Computed values

When Au2TeS3 (Cc) is calculated with DFT-r2SCAN, the atomic volume is 25.6 Å³/atom.
We ran DFT-HSE06 on PbSn2ZnS4 (Cm) and found that its atomic volume is 25.8 Å³/atom.
We ran DFT-PBEsol on KHg2InSe4 (I222) and found that its atomic volume is 30.1 Å³/atom.
We ran DFT-PBEsol on NbVTa2 (Fm-3m) and found that its atomic volume is 16.5 Å³/atom.
We ran DFT-PBEsol on ScGaCO (R-3m) and found that its atomic volume is 11.8 Å³/atom.
When YLuSi2O7 (C2) is calculated with MACE-MPA-0 (machine-learned potential), the atomic volume is 13.1 Å³/atom.
We ran r²SCAN+D3(BJ) on LaHBrI (R3m) and found that its atomic volume is 27.8 Å³/atom.
When Ir4PdAuZn6 (I4/mmm) (+2% uniaxial strain along [001]) is calculated with HSEsol, the atomic volume is 13.7 Å³/atom.
We ran DFT-PBEsol on MgAg6Al (P4/mmm) and found that its atomic volume is 16.6 Å³/atom.
When Ga4AlP2As3 (R3m) is calculated with GFN1-xTB (tight binding), the atomic volume is 23.0 Å³/atom.
When LiRhS2 (P-3m1) is calculated with DFT-r2SCAN, the atomic volume is 15.7 Å³/atom.
When arsenic(III) selenide (R-3m) (biaxial ε∥ = +1.2%, (0001) plane) is calculated with optPBE-vdW, the atomic volume is 24.7 Å³/atom. When unstrained As2Se3 (P21/c) is measured, the volume is 25.93 Å³/atom (diffraction).
We ran r²SCAN+D3(BJ) on K2CsSbO4 (I-4) and found that its atomic volume is 22.0 Å³/atom.
We ran DFT-PBEsol on Au2InScSe3S (P1) and found that its atomic volume is 23.4 Å³/atom.
When zinc-blende magnesium selenide (biaxial ε∥ = +1%, (110) plane) is calculated with DFT-PBEsol, the atomic volume is 26.4 Å³/atom.
We ran MS-PBEl on AgLiCdO2 (P3m1) and found that its atomic volume is 13.5 Å³/atom.
When LaCu4Zn2 (I4/mmm) is calculated with r²SCAN+rVV10, the atomic volume is 15.1 Å³/atom.
We ran SG4 on SrCaNCl (P-3m1) and found that its atomic volume is 20.6 Å³/atom.
When ordered AlP0.2As0.8 (Imm2) is calculated with DFT-r2SCAN, the atomic volume is 22.4 Å³/atom.
We ran SevenNet-l3i5 (machine-learned potential) on MgAgSe2O6 (C2/m) (uniaxially strained by +1.2% along [100]) and found that its atomic volume is 15.9 Å³/atom.
We ran SevenNet-0 (machine-learned potential) on Heusler VNi2Al and found that its atomic volume is 12.1 Å³/atom.
We ran DFT-r2SCAN on CsBrF2 (R-3m) (-0.75% biaxial strain in the (0001) plane) and found that its atomic volume is 23.4 Å³/atom.
We ran OFR2 on Pd2AgSn (P4/mmm) and found that its atomic volume is 16.6 Å³/atom.
We ran GFN1-xTB (tight binding) on Pb3ZnSe2Te2 (R3m) and found that its atomic volume is 27.0 Å³/atom.
We ran rVV10 on CdSnGe2O6 (R3) (remark: doubtful: it relaxed to a cell whose proportions differ from the given one's by over 8%) and found that its atomic volume is 13.2 Å³/atom.
When ZnAgSb (P4/nmm) is calculated with PET-OMat-S (machine-learned potential), the atomic volume is 20.9 Å³/atom.
We ran SevenNet-0 (machine-learned potential) on FeHfSb2 (P-3m1) (remark: doubtful: it relaxed to a cell whose proportions differ from the given one's by over 8%) and found that its atomic volume is 20.8 Å³/atom.
When CdFe2SiP (I4mm) is calculated with SevenNet-l3i5 (machine-learned potential), the atomic volume is 13.6 Å³/atom.
We ran r²SCAN+D3(BJ)-ATM on K2CdTiO4 (I-4) and found that its atomic volume is 17.0 Å³/atom.
We ran DFT-HSE06 on Ta2Ru3Al (P4/mmm) and found that its atomic volume is 14.8 Å³/atom.
We ran optB86b-vdW on Bi4Te4SeS (P2/m) and found that its atomic volume is 32.1 Å³/atom.
When Ba2AuCuAl6 (R-3m) is calculated with r²SCAN+rVV10+SOC, the atomic volume is 23.1 Å³/atom.